First-principles data

formula & symmetry & case & method & remark & highest Γ-point phonon frequency [cm^-1] & observed \\
\hline
diyttrium carbide electride & - & - & DFT (PBEsol) & without LO-TO splitting & 396 & - \\
monoclinic PtHfS$_2$Se$_2$ & C2/m & - & r²SCAN+rVV10 & without LO-TO splitting & 333 & - \\
orthorhombic Al$_2$CuTi & Imm2 & at the lattice parameters of CoCuAl$_2$ & GAM & doubtful: it relaxed to a cell whose proportions differ from the given one's by over 8%; without LO-TO splitting & 502 & - \\
tetragonal CuRbCl$_2$ & P4/nmm & - & r2SCAN meta-GGA & without LO-TO splitting & 253 & - \\
LiCaRuGa3 & R3m & -0.75% biaxial strain in the (0001) plane & HSE06 hybrid DFT & without LO-TO splitting & 356 & - \\
hexagonal SnZr$_3$ & P6$_3$/mmc & - & PET-OMAD-S (machine-learned potential) & without LO-TO splitting & 196 & - \\
3R-tungsten disulfide & - & shear strain of +6.75% between the [11$\bar{2}$0] and [0001] directions & HSE06+D3 & without LO-TO splitting & 457 & unstrained WS2 (P63/mmc): highest zone-centre phonon = 438.3 cm⁻¹ (powder, 300 K, infrared reflectance) \\
KInSe & Cmcm & - & PET-MAD-S 1.6 (machine-learned potential) & without LO-TO splitting & 189 & - \\
rhombohedral In$_4$ZnN$_4$S & R3m & biaxial ε$_∥$ = -1%, (0001) plane & PET-OMAD-S (machine-learned potential) & without LO-TO splitting & 590 & - \\
Sn2Si2CGe3 & Amm2 & -1.5% uniaxial strain along [001] & r2SCAN meta-GGA & without LO-TO splitting & 531 & - \\
hcp silver & P6$_3$/mmc & biaxial ε$_∥$ = -2%, (11$\bar{2}$0) plane & PET-OMat-S (machine-learned potential) & without LO-TO splitting & 170 & - \\
hexagonal Ca$_3$BPO$_3$ & P6$_3$/mmc & - & r2SCAN meta-GGA & without LO-TO splitting & 1308 & - \\
tetragonal Sn$_2$CdZnSb$_4$ & I$\bar{4}$ & - & r2SCAN meta-GGA & without LO-TO splitting & 187 & - \\
B11 AgTi & P4/nmm & shear strain of +2.4% between the [100] and [001] directions & EAM (force field) & without LO-TO splitting & 259 & - \\
CuAg3 & P-6m2 & - & HSE06 hybrid DFT & without LO-TO splitting & 175 & - \\
trigonal HfTlRbF$_6$ & P312 & - & r2SCAN meta-GGA & without LO-TO splitting & 575 & - \\